{"formula": "Hf2CrMn3", "sg": "R-3m", "case": "+2.4% biaxial strain in the (10-10) plane", "xc": "OFR2", "remark": "doubtful", "near-Fermi-level density of states (DOS, window half-width ≈ 0.2 eV) [states/eV per atom]": 0.815, "spin polarisation near the Fermi level [%]": 33.39, "highest spin moment of any atom [Bohr magnetons]": 1.569}
{"formula": "Ru2PdNi3GeSi2", "sg": "Amm2", "case": "Amm2 order with 33% unlike pairs", "xc": "DFT-PBEsol", "volume [Å³/atom]": 12.2}
{"formula": "Hf5FeZn4", "sg": "P4/mmm", "xc": "SevenNet-l3i5 (machine-learned potential)", "remark": "doubtful: it relaxed to a cell whose proportions differ from the given one's by over 8%", "wavenumber of the lowest-lying optical phonon at the Brillouin zone centre (negative if imaginary) [cm⁻¹]": 23.57}
{"formula": "selenium monosulfide", "sg": "P1", "case": "+2% biaxial strain in the (001) plane", "xc": "GLLB-SC", "remark": "doubtful", "directional harmonic mean hole mass ⟨1/m_h*⟩⁻¹ [m_e]": 0.968}
{"formula": "Ti2VAu", "sg": "P4_2/mmc", "xc": "DFT-HSE06", "elastic constant C33 [GPa]": 361.5, "elastic constant C44 [GPa]": 88.46, "ν_VRH": 0.256, "aggregate compressional wave velocity V_P [km/s]": 5.735, "isotropic aggregate V_S [km/s]": 3.284, "θ_D from elastic constants [K]": 435.6}
{"formula": "Y4Co2Sn5", "sg": "C2/m", "case": "-1% biaxial strain in the (010) plane", "xc": "SevenNet-0 (machine-learned potential)", "volume [Å³/atom]": 23.5}
{"formula": "AsOF", "sg": "Pnma", "xc": "DD-r2SCANH", "calculated min. direct gap [eV]": 6.699}
{"formula": "PtAuNiGa", "sg": "P4/nmm", "xc": "mBEEF", "near-Fermi-level density of states (DOS, window half-width ≈ 0.2 eV) [states/eV per atom]": 0.450}
{"formula": "Sr2IrPt3Tl4", "sg": "P-4m2", "xc": "DFT (LDA)", "calculated VBM–CBM gap [eV]": 0.00}
{"formula": "CsCaSbCl6", "sg": "P312", "xc": "revTPSS", "calculated VBM–CBM gap [eV]": 3.69}
{"formula": "C20H8N2S4", "sg": "P21", "case": "at 3 GPa", "expt.": "C20H8N2S4 (P21) at ambient pressure: volume 12.16 Å³/atom (298 K, diffraction)", "xc": "optPBE-vdW", "volume [Å³/atom]": 10.6}
{"formula": "NiCu3InBi", "sg": "P3m1", "xc": "DFT-r2SCAN", "volume [Å³/atom]": 16.8}
{"formula": "Zn8S5Se2Te", "sg": "P3m1", "xc": "DFT-r2SCAN", "volume [Å³/atom]": 21.4}
{"formula": "thallium gallium ditelluride", "sg": "Ama2", "xc": "DFT-PBEsol", "remark": "without LO-TO splitting", "highest-frequency Γ mode without LO–TO splitting [cm⁻¹]": 246}
{"formula": "AgCa2GaTe4", "sg": "I-42m", "xc": "DFT-r2SCAN", "directional harmonic mean hole mass ⟨1/m_h*⟩⁻¹ [m_e]": 2.326}
{"formula": "TaNb2Si6", "sg": "I212121", "case": "I212121 order with 67% unlike pairs", "xc": "DFT (LDA)", "remark": "doubtful: it includes the strain energy of another functional's geometry", "E_form [eV atom⁻¹]": -0.61}
{"formula": "SrLa2HfO6", "sg": "R-3", "xc": "MACE-MPA-0+D3(BJ) (machine-learned potential)", "volume [Å³/atom]": 15.9}
{"formula": "Ti2AlC MAX phase", "sg": "P63/mmc", "xc": "optPBE-vdW", "near-Fermi-level density of states (DOS, window half-width ≈ 0.2 eV) [states/eV per atom]": 0.359}
{"formula": "Mn3PtPd2", "sg": "P4/mmm", "xc": "WC", "remark": "not the ground state", "magnetic moment per atom [μ_B/atom]": 2.19}
{"formula": "Ta2Nb2Ru5Co", "sg": "P-1", "xc": "DFT-PBEsol", "remark": "doubtful: it relaxed to a cell whose proportions differ from the given one's by over 8%", "E_form [eV atom⁻¹]": -0.25}
{"formula": "BeZnPb2As4", "sg": "C2", "xc": "DFT-HSE06", "calculated VBM–CBM gap [eV]": 0.19}
{"formula": "Hf5Hg4Al", "sg": "P4/mmm", "xc": "DFT-HSE06", "volume [Å³/atom]": 20.3}
{"formula": "Hg3Zn5S7Se", "sg": "P3m1", "xc": "AM05", "volume [Å³/atom]": 22.4}
{"formula": "Zr2IrNi3Si4", "sg": "P-4m2", "xc": "DFT-PBEsol", "near-Fermi-level density of states (DOS, window half-width ≈ 0.2 eV) [states/eV per atom]": 0.404}